Within PBEsol, N1 Ti1 [P-6m2] is found to have a net moment of 0.21 μB per atom.

wurtzite GaAs [P63mc] (+1.2% biaxial strain in the (0001) plane) was studied in PET-OMat-S+D3(BJ) (machine-learned potential) (remark: without LO-TO splitting), where its top optical phonon equals 257 cm⁻¹. In the lab, GaAs (P63mc) shows a highest zone-centre phonon of 267 cm⁻¹ (nanostructure, Raman scattering at room temperature).

Within r2SCAN, I1 P2 S4 Sc1 [P4/mmm] (pressurized to 6 GPa) is found to have a volume of 22.3 Å³ per atom.

Cd1 O4 Sc2 [Fd-3m] (fixed CdIn2O4 cell) was studied in PBEsol, where its mean distance to the nearest neighbour equals 2.174 Å and its mean distance from the Sc site to its 6 nearest neighbours equals 2.159 Å.